Computed values

alpha-tin in Fd-3m
functional: GFN1-xTB (tight binding)
remark: without LO-TO splitting
top optical phonon: 214 cm-1
measured: Sn (diamond cubic (alpha-Sn), Fd-3m): highest zone-centre phonon = 198 cm⁻¹ (film, 300 K, Raman spectroscopy)

AlSc4N5 in Immm, +1.5% equibiaxial strain in (001)
functional: MACE-MPA-0 (machine-learned potential)
energy relative to the unstrained cell: 7.092 meV/atom
mean in-plane stress, positive in tension: 6.773 GPa

TiN (titanium mononitride)
functional: GGA-PBE
remark: without LO-TO splitting
top optical phonon: 505 cm-1

WSiC2 in P63mc
functional: PET-OMat-S (machine-learned potential)
lowest optical phonon at the zone centre (negative if imaginary): 57.33 cm⁻¹

TaNbRe2 in C2/m
functional: GGA-PBEsol
density of states within about 0.2 eV of the Fermi level: 0.563 states/eV per atom
mean Fermi velocity: 6.276 10⁵ m/s

In3Ag6Au5 in P3m1
functional: GGA-PBEsol
volume: 18.0 Å³/atom

BN (boron nitride), isolated sheet, uniaxial strain of +2.4% parallel to the shortest primitive vector
functional: PET-MAD-S 1.6 (machine-learned potential)
lowest optical phonon at the zone centre (negative if imaginary): 704.1 cm⁻¹

SnZrSe2Te2 in P2/m
functional: PET-OMAD-S (machine-learned potential)
remark: doubtful: it includes the strain energy of another functional's geometry
energy of formation: -0.63 eV/atom

Pd6Si2Ge in P-6
functional: GGA-PBEsol
lattice constant a: 6.539 Å
lattice constant c: 3.442 Å
density: 9.998 g/cm³
mean distance to the nearest neighbour: 2.472 Å

CoCaSi2O6 pyroxene, under uniaxial strain of +1% in the [010] direction
functional: GGA-PBEsol
calculated band gap: 0.00 eV

MnVPb3O8 in R3m
functional: SCAN
net moment: 0.15 μB/atom

SnCs4O4 in C2/c
functional: GGA-PBE
mean distance from the Cs site to its first shell of neighbours: 3.136 Å

S in P3121
functional: GGA-PBE
remark: doubtful
volume: 34.0 Å³/atom
measured: S (Fddd): volume = 25.76 Å³/atom (298 K, diffraction)

Sc3BN4 in R-3m
functional: TPSS
volume: 10.0 Å³/atom

AlPdRhFe in Pmmm
functional: GGA-PBEsol
remark: not the ground state
lowest optical phonon at the zone centre (negative if imaginary): 56.86 cm⁻¹

Fe4N in P-43m
functional: r²SCAN
net moment: 2.05 μB/atom
measured: Fe4N (Pm-3m): saturation moment per atom = 1.77 μB

InAlN2 in P2/m, P2/m-ordered, unlike-pair fraction 56%
functional: PET-OMAD-S (machine-learned potential)
energy of formation: -0.46 eV/atom

Al4AuV2 in Cmcm
functional: GGA-PBE
net moment: 0.00 μB/atom

PbSi3C4 in P-43m
functional: PBE+D3
hole mass (harmonic mean over directions): 0.629 m_e

HfMo2N3 in C2/m
functional: GGA-PBEsol
remark: doubtful: it includes the strain energy of another functional's geometry
energy of formation: -1.14 eV/atom

InCuCs2Br6 in I4/mmm
functional: HSE
calculated band gap: 1.53 eV

InCuSSe in Cc
functional: HSE
calculated band gap: 1.03 eV
measured: InCuSSe (I-42d): band gap = 1.25 eV (powder, diffuse reflectance)

NaSc2NbO6 in P4mm
functional: GGA-PBE
calculated band gap: 1.88 eV

anatase titania, -1% equibiaxial strain in (001)
functional: PET-OMat-S (machine-learned potential)
remark: without LO-TO splitting
top optical phonon: 627 cm-1
measured: unstrained TiO2 (anatase, I41/amd): highest zone-centre phonon = 639 cm⁻¹ (powder, Raman)

Sn2Au3Pd3 in R-3m
functional: rev-vdW-DF2
calculated band gap: 0.00 eV

WTi2SnS8 in C2/m
functional: GGA-PBE
shortest distance from Ti to its first shell of neighbours: 2.428 Å
longest distance from Ti to its first shell of neighbours: 2.458 Å

AuYH2O4 in Pm
functional: GGA-PBEsol
density of states within about 0.2 eV of the Fermi level: 0.332 states/eV per atom

ZrSiO4 in F-43m, -1.5% biaxial strain in the (110) plane
functional: rigid-ion Morse (force field)
volume: 24.1 Å³/atom
measured: unstrained ZrSiO4 (I41/amd): volume = 10.97 Å³/atom (diffraction)

VBiSe4 in Cmcm
functional: GGA-PBEsol
lattice constant a: 9.106 Å
lattice constant b: 7.689 Å
lattice constant c: 9.718 Å
density: 5.621 g/cm³
mean distance to the nearest neighbour: 2.348 Å
shortest distance from Bi to another atom: 2.736 Å

ScB4As5 in R3m
functional: r²SCAN
volume: 15.6 Å³/atom

Al2SnSiO6 in R3
functional: GGA-PBEsol
density: 4.990 g/cm³
mean distance to the nearest neighbour: 1.880 Å
lattice constant a: 5.011 Å
lattice constant c: 13.62 Å
mean distance from the Si site to its 6 nearest neighbours: 1.826 Å

RuTa3O8 in R-3
functional: GGA-PBEsol
energy of formation: -2.26 eV/atom